[rev-vdW-DF2] scheelite-type BaMoO4: G_iso = 25.5 GPa, E (polycrystalline average) = 67.4 GPa, ν_iso = 0.320, elastic stiffness coefficient c11 = 96.0 GPa, elastic stiffness coefficient c12 = 55.5 GPa, elastic stiffness coefficient c13 = 44.2 GPa
[r²SCAN0] YAlO3 (Pnma): calculated band gap E_g = 8.60 eV
[G₀W₀@r²SCAN] iridium selenide IrSe2 (Pnma), using the r²SCAN-relaxed structure: calculated direct gap E_g^dir = 0.90 eV
[HSE06] cubic BaZrO3 (Pm-3m) (remark: without LO-TO splitting): highest phonon wavenumber at q = 0 (without LO–TO splitting) = 496 cm-1; vs lab value: highest zone-centre phonon = 516 cm⁻¹ (cubic perovskite, single crystal, infrared reflectivity with Kramers-Kronig analysis)